First-principles data

[SOGGA] Pd2Si (space group P4/nmm): density of states within about 0.4 eV of the Fermi energy = 0.173 states/eV per atom
[DFT-HSE06] SmCoSi3 (space group Fmm2): density of states within about 0.4 eV of the Fermi energy = 0.346 states/eV per atom, maximum local spin moment = 5.267 Bohr magnetons
[TM] In6Al2P5As3 (space group P1), neutral P-site vacancy (site 3 of 5), 32-site supercell: calculated largest gap near EF = 0.422 eV, calculated occupied-unoccupied gap = 0.000 eV
[r2SCAN+SOC] La3Pt8Ni (space group R-3m), substitutional Y on the La site (20-fold site), 1 out of 12 (remark: doubtful: it includes the strain energy of another functional's geometry): substitution energy = 0.49 eV
[DFT-r2SCAN] PdNi2Al3 (space group P4/mmm), (110) face, 6.2 Å slab: average nearest-neighbor distance ⟨dNN⟩ = 2.467 Å, slab thickness between the outermost nuclei = 4.251 Å, shortest interatomic distance d_min = 2.372 Å
[DFT-PBEsol] Ti2Pt2GeSi (space group R3m): VRH shear modulus G = 68.74 GPa, aggregate Young's modulus Y (VRH) = 182.1 GPa, elastic constant C11 = 278.7 GPa, elastic constant C12 = 128.0 GPa
[PBEsol+D3(BJ)] Mg2CdTeO6 (space group R3), neutral Te vacancy, 40-atom cell, from the pure elements (remark: doubtful: it includes the strain energy of another functional's geometry): E_f = 13.93 eV
[MACE-MPA-0 (machine-learned potential)] Sc3Ru2Co (space group P4/mmm), (101) face, 11.9 Å slab: E_surf = 2.01 J/m^2
[DFT-HSE06] Cd5Se4Te (space group I-4), (100) surface, 14.6 Å film: calculated min. direct gap = 1.560 eV [lab value: CdSe0.8Te0.2 (alloy, P63mc): band gap 1.56 eV (film, optical absorption)]
[AM05] MgSc3Ru2 (space group P4/mmm), substitutional Pt on the Ru site, 1 out of 8 (remark: doubtful: it includes the strain energy of another functional's geometry): substitution energy = -1.47 eV
[DFT-r2SCAN] Sc2SbTe (space group P6_3/mmc): lattice parameter along the a axis = 4.149 Å, cell length c = 13.71 Å, ρ_calc = 5.513 g/cc, average nearest-neighbor distance ⟨dNN⟩ = 2.916 Å, shortest interatomic distance d_min = 2.886 Å
[MACE-MPA-0 (machine-learned potential)] AgCuNiSn (space group P2_1/m): VRH shear modulus G = 26.90 GPa, aggregate Young's modulus Y (VRH) = 74.05 GPa, Poisson's ratio (Voigt–Reuss–Hill average) = 0.377, polycrystalline P-wave velocity = 3.814 km s⁻¹, isotropic aggregate VS = 1.697 km s⁻¹, elastic-constant Debye temperature TD = 228.6 K
[DFT-PBEsol] Rh3NiGa2 (space group P-3m1), (11-20) face, 6.3 Å slab (remark: doubtful): density of states within about 0.2 eV of the Fermi energy = 1.067 states/eV per atom
[DFT-HSE06] MgScZr2, slab model of the (110) surface, ~9 Å thick, outermost Mg replaced by Cd: work function φ = 3.44 eV
[DFT-r2SCAN] ScHfN2 (space group P4/mmm), substitutional vanadium on the Hf site, 1 out of 8 (remark: doubtful): density of states within about 0.4 eV of the Fermi energy = 0.195 states/eV per atom, total spin magnetic moment of the cell = 2.541 Bohr magnetons, maximum local spin moment = 1.956 Bohr magnetons
[DFT-PBEsol] MgAl2Se4 (space group I-42m), substitutional Cl on the Se site, 1 out of 20: lattice parameter along the a axis = 5.474 Å, cell length c = 11.60 Å, average nearest-neighbor distance at the 3-coordinate dopant site = 2.489 Å, relative change in volume per atom = 0.433 %
[r2SCAN+D3(BJ)] In2SeS (space group P-3m1), neutral In vacancy (next to 1 In and 3 Se), 32-atom cell, from the pure elements: E_f = 3.17 eV
[DFT-PBEsol] Cs2AgAuF6 (space group I4/mmm): conduction-band effective mass = 0.39 m_e
[DFT-PBEsol] ZrSi2O6 (space group C2/c), (001) face, 7.6 Å slab: E_surf = 1.57 J/m^2
[PET-OMAD-S (machine-learned potential)] Ca3La6BC2Sn3 (space group C2/m): K0 = 52 GPa
[DFT (LDA)] PBr5 (space group Pbcm), neutral O interstitial, 48-site supercell: calculated largest gap near EF = 1.172 eV, calculated occupied-unoccupied gap = 1.172 eV
[DFT-PBEsol] HfMoN2 (space group P-6m2): elastic constant C13 = 175.5 GPa, elastic constant C33 = 661.5 GPa, elastic constant C44 = 193.8 GPa, Poisson's ratio (Voigt–Reuss–Hill average) = 0.241, polycrystalline P-wave velocity = 6.995 km s⁻¹, isotropic aggregate VS = 4.086 km s⁻¹
[MACE-MPA-0 (machine-learned potential)] BaPd2P (space group I41/amd), Zn substituting for Pd, 1 in 16: substitution energy = 0.23 eV
[DFT-HSE06] Ir2NiRu5Cu4 (space group Cm): calculated band-gap energy = 0.00 eV